DFT results

[r2SCAN meta-GGA] half-Heusler MnPtSn: net magnetization = 1.33 Bohr magnetons per atom [measured: saturation moment per atom = 1.17 μB (C1b)]
[revPBE+D3] orthorhombic KFeO2 (space group Pbca) (remark: in its own antiferromagnetic order): net magnetization = 0.00 Bohr magnetons per atom
[r²SCAN+D3] cubic HgCr2Se4 (space group Fd-3m) (remark: D3 may have made this false): net magnetization = 0.86 Bohr magnetons per atom [measured: saturation moment per atom = 0.771 μB (spinel, 4 K)]
[revPBE] hexagonal FeGe (remark: in its own antiferromagnetic order): net magnetization = 0.00 Bohr magnetons per atom [measured: FeGe (cubic B20, P213): saturation moment per atom = 0.5 μB]
[r2SCAN meta-GGA] alpha-VIr (space group Cmmm) (remark: in its own antiferromagnetic order): net magnetization = 0.00 Bohr magnetons per atom
[r²SCAN0] ErFeO3 orthoferrite (remark: in its own antiferromagnetic order; 4f moments left out): net magnetization = 0.00 Bohr magnetons per atom
[r2SCAN meta-GGA] Heusler Ni2MnSn (space group Fm-3m): net magnetization = 1.10 Bohr magnetons per atom [measured: saturation moment per atom = 1.012 μB (saturation magnetisation)]
[DFT-LDA] hexagonal Ni2Mo3O8 (space group P6_3mc): net magnetization = 0.00 Bohr magnetons per atom